Calculated properties

With r²SCAN, we obtain for ZnRh4MgTe2 in P4mm a shear modulus of 22 GPa and a Young's modulus of 56 GPa.
Calculations on Ir2MnReHf4 in R-3m with r²SCAN yield a shear modulus of 109 GPa and a Young's modulus of 280 GPa.
With r²SCAN, we obtain for a (210)-oriented cubic FeGe surface a surface energy of 1.2 J/m².
With r²SCAN, we obtain for Zn4(NH2)2ClF5 in Pm a net moment of 0.0 μB per atom.
Calculations on ZnMg3Te4 in I-42m with r2SCAN+rVV10 yield a density of 4.20 g/cm³, an energy above competing phases of 13 meV/atom and a cohesive energy of 3.04 eV/atom.
Calculations on Ga4BeLiAs5 in I-4 with r²SCAN yield a density of 4.98 g/cm³, an energy above competing phases of 37 meV/atom and a cohesive energy of 3.28 eV/atom.
With r2SCAN+rVV10, we obtain for MgSc4In5Te10 in C2/m an energy of formation of -0.9 eV per atom.
With band alignment in G0W0 (on r2SCAN's bands), we obtain for a (110)-oriented TaMgBiO6 surface in P4_2nm an ionisation energy by G0W0 of 8.89 eV and an electron affinity by G0W0 of 5.95 eV.
With r²SCAN, we obtain for ZrGe2 in Cmcm a volume of 18 Å³ per atom. Experiment gives ZrGe2 (Cmcm) a volume of 17.78 Å³/atom (diffraction).
With HSE06, we obtain for La2ZnTiO6 in P21/c a calculated least direct gap of 4.69 eV. As measured, it has a band gap of 3.9 eV (powder, diffuse reflectance).
Calculations on NbAgO2F2 in Cmmm with HSE06 yield a calculated least direct gap of 3.07 eV.
With r²SCAN, we obtain for Zr5Pt2N4 in P-3m1 a net moment of 0.0 μB per atom.